Simulation summary

Crystal & Symmetry & Case & Theory & Remark & Result & experiment \\
\hline
LaFe$_2$Ge$_2$ & I4/mmm & uniaxial strain ∥ [100]: +1.6% & MACE-MPA-0 (machine-learned potential) & - & lowest zone-center optical phonon frequency (negative if imaginary) 82.08 cm⁻¹ & - \\
Z-phase TaCrN & P4/nmm & +0.5% (100) biaxial strain & HSE & without LO-TO splitting & highest Γ-point phonon frequency 608 cm⁻¹ & - \\
RhNiAg$_4$ & Pmmm & - & GGA-PBEsol & - & mass per unit volume 10.90 g/cm^3; average nearest-neighbor distance 2.711 Å; lattice parameter along the a axis 2.736 Å; unit-cell parameter b 3.928 Å; lattice constant c 8.406 Å; avg. NN distance at the Ni site (12 neighbors) 2.745 Å & - \\
Mg$_2$NbPd$_3$ & P4/mmm & +2% (100) biaxial strain & GGA-PBEsol & - & volume 15.9 Å^3/atom & - \\
Cd$_2$Zn$_2$SeS$_3$ & C2 & - & GLLB-SC & - & orientationally averaged effective hole mass (harmonic average) 0.360 m0 & - \\
wurtzite cadmium monoxide & - & - & r²SCAN & without LO-TO splitting & highest Γ-point phonon frequency 437 cm⁻¹ & CdO (rocksalt, Fm-3m): highest zone-centre phonon = 262 cm⁻¹ (infrared measurements) \\
CdBiP & C2 & - & optB88-vdW & doubtful: it includes the strain energy of another functional's geometry & formation energy per atom 0.06 eV per atom & - \\
anti-CdI2-type dititanium monoxide & - & [11$\bar{2}$0]–[1$\bar{1}$00] shear strain: +4.5% & BEEF-vdW & - & lowest zone-center optical phonon frequency (negative if imaginary) 148.5 cm⁻¹ & - \\
NbW$_2$Mo$_9$ & Immm & -0.75% (010) biaxial strain & GGA-PBEsol & - & electronic density of states near the Fermi level (within about 0.4 eV) 0.577 states/eV per atom; E$_{strained}$ − E$_{unstrained}$ 2.609 meV/atom; direction-averaged in-plane stress σ$_{ip}$ (positive for tension) -3.531 GPa & - \\
MgHg$_3$S$_2$Se$_2$ & Fmm2 & - & r2SCAN+D3(BJ) & - & orientationally averaged effective hole mass (harmonic average) 0.190 m0 & - \\
Ag$_2$ZrCl$_6$ & R$\bar{3}$ & -2% (0001) biaxial strain & PET-MAD-S 1.6+D3(BJ) (machine-learned potential) & - & E$_{strained}$ − E$_{unstrained}$ 2.285 meV/atom; direction-averaged in-plane stress σ$_{ip}$ (positive for tension) -0.766 GPa & - \\
CsBr & R3m & - & GW (G0W0 from HSE06) & - & calculated smallest valence-to-conduction band gap at the same k-point 6.936 eV & CsBr (Pm-3m): band gap = 7.3 eV \\
GaSCl & P2$_1$/m & lattice parameters set to AlSCl values & TASK & - & calculated smallest valence-to-conduction band gap at the same k-point 4.243 eV & - \\
TiSi$_4$C$_5$ & P3m1 & - & GGA-PBEsol & without LO-TO splitting & highest Γ-point phonon frequency 879 cm⁻¹ & - \\
Ge$_4$Si$_3$C & P3m1 & - & GGA-PBEsol & without LO-TO splitting & highest Γ-point phonon frequency 617 cm⁻¹ & - \\
Ir$_3$Li & P4/mmm & lattice parameters set to Ir$_3$Zn values & GGA-PBEsol & doubtful & electronic density of states near the Fermi level (within about 0.2 eV) 0.680 states/eV per atom & - \\
15R-zinc monosulfide & R3m & - & r2SCANh & - & calculated smallest valence-to-conduction band gap at the same k-point 3.451 eV & ZnS (β, F-43m): band gap = 3.54 eV (300 K) \\
Li-Ce-Bi compound Li3CeBi2 & P-3m1, trigonal & biaxial ε∥ = -0.75%, (10-10) plane & r²SCAN & - & volume 23.9 Å^3/atom & unstrained Li3CeBi2 (P-3m1): volume = 23.63 Å³/atom (200 K, diffraction) \\
Ti$_3$Hf & P6$_3$/mmc & - & r²SCAN & - & electronic density of states near the Fermi level (within about 0.4 eV) 1.100 states/eV per atom; largest normal-mode wavenumber at the simulation cell's Brillouin-zone center 243.7 cm⁻¹ & - \\
indium(II) sulfide (InS) & Pnnm & - & GGA-PBEsol & - & static relative permittivity 18.6 & - \\
Nb$_4$AgPd & Cmmm & - & RPA@r2SCAN & - & alloy formation enthalpy from the Fmmm parent compounds Nb$_2$Pd and Nb$_2$Ag -12.90 meV/atom & - \\
wurtzite aluminium antimonide & - & -2.25% (0001) biaxial strain & GGA-PBEsol & - & E$_{strained}$ − E$_{unstrained}$ 11.55 meV/atom; direction-averaged in-plane stress σ$_{ip}$ (positive for tension) -2.858 GPa & - \\
Rb$_2$AgF$_5$ & P4/mmm & - & GGA-PBEsol & - & volume 19.6 Å^3/atom & - \\
MgCd$_2$C$_3$N$_6$ & C2/m & - & r²SCAN & - & mass per unit volume 4.110 g/cm^3; average nearest-neighbor distance 1.501 Å; lattice parameter along the a axis 5.983 Å; unit-cell parameter b 10.36 Å; lattice constant c 5.202 Å; lattice parameter β (conventional cell) 112.3 degrees & - \\
RbF$_2$ & I4/mmm & - & r²SCAN & - & lattice parameter along the a axis 3.893 Å; lattice constant c 7.403 Å; mass per unit volume 3.654 g/cm^3; average nearest-neighbor distance 2.218 Å; average distance d$_{avg}$ from Rb to the 10 nearest atoms 2.882 Å & - \\
Cs2AuBr & P4/mmm & on the lattice of Cs2AuCl & GGA-PBEsol & - & lowest zone-center optical phonon frequency (negative if imaginary) 49.34 cm⁻¹ & - \\
MoPt3Zn2 & P4/mmm & - & HSE & - & electronic density of states near the Fermi level (within about 0.4 eV) 0.346 states/eV per atom & - \\
Sn2S3Te & Pm & on the lattice of W2S3Te & r2SCAN+D3(BJ) & - & electronic density of states near the Fermi level (within about 0.2 eV) 0.335 states/eV per atom & - \\
Na2YGaS4 & I-4 & - & r2SCAN+D3(BJ) & doubtful: it relaxed to a cell whose proportions differ from the given one's by over 8% & m$_e$* 0.93 m0 & - \\
SrCaPb2TeSeS2 & Pm & - & PET-OMat-S (machine-learned potential) & - & G$_{Hill}$ 24.01 GPa; Young's modulus (Voigt–Reuss–Hill average) 59.85 GPa; largest normal-mode wavenumber at the simulation cell's Brillouin-zone center 204.6 cm⁻¹; alloy formation enthalpy from the Pm parent compounds SrCaPb$_2$TeS$_3$ and SrCaPb$_2$TeSe$_3$ -8.534 meV/atom; ν$_H$ 0.246; longitudinal wave speed c$_L$ in a polycrystal 3.544 km/s & - \\
Sr$_2$Sn$_4$Te$_5$S & C2/m & - & AM05 & - & volume 31.9 Å^3/atom & - \\
TiMnTe$_4$ & P$\bar{3}$m1 & under an applied pressure of 1 GPa & HSE & - & net spin moment 0.52 μ_B/atom & - \\